- NbAsP [C2/m, monoclinic], [001]–[010] shear strain: +2.4%: AM05 computed E_g 0.00 eV
- Bi4O7 [P-1, triclinic], ε_biax = +2% in the (001) plane: HSE12+SOC computed E_g 2.47 eV [expt.: unstrained Bi4O7 (P-1): band gap 1.82 eV (powder, UV-vis diffuse reflectance)]
- PtSi2 [Fm-3m, cubic]: DFT (LDA) computed E_g 0.00 eV
- ordered NaMg0.5Zn0.5As [P-4m2, tetragonal]: MS2 computed E_g 0.89 eV
- CuF3 [R-3c], -2.4% biaxial strain in the (10-10) plane: PBEsol+DMFT computed E_g 3.92 eV
- ordered Cd0.5Zn0.5S0.75Se0.25 [Cmm2, orthorhombic], ε = +3.6% along [010], all other strain components zero: r2SCAN0 computed E_g 2.98 eV
- H2InF5 [P1, triclinic]: DFT (LDA) computed E_g 4.47 eV
- PtSn2 [Pnnm]: DFT (r2SCAN) computed E_g 0.00 eV